{"formula": "UFe2B6", "sg": "Immm", "xc": "DFT (PBEsol)", "cell length a [angstrom]": 3.093, "lattice parameter b [angstrom]": 6.027, "lattice constant c [angstrom]": 8.162, "observed": "a = 3.137, b = 6.181, c = 8.225 Å (single crystal, single-crystal X-ray diffraction, on the paper's own axes)"}